Simulation summary

* 1T-HfS2 (space group P-3m1, no. 164), Ni-for-Hf substitution (Ni_Hf), 1 in 9: DD-r2SCANH calculated maximum gap around the Fermi energy 1.279 eV, calculated highest occupied to lowest unoccupied eigenvalue gap 1.279 eV [experimental value: undoped HfS2 (P-3m1): band gap = 1.9 eV]
* Ga3AlAs2Sb2 (space group C2, no. 5): HSE06 calculated maximum gap around the Fermi energy 1.299 eV, calculated highest occupied to lowest unoccupied eigenvalue gap 1.299 eV
* beta-Li3TaO4 (space group C2/c), V substituting for Ta, 1 in 4: HSE03 calculated maximum gap around the Fermi energy 4.076 eV, calculated highest occupied to lowest unoccupied eigenvalue gap 4.076 eV [experimental value: undoped Li3TaO4 (C2/c): smallest direct gap = 4.85 eV (diffuse reflectance)]
* YSc5AlN7 (space group Cm, no. 8): HSE06 calculated maximum gap around the Fermi energy 1.185 eV, calculated highest occupied to lowest unoccupied eigenvalue gap 1.185 eV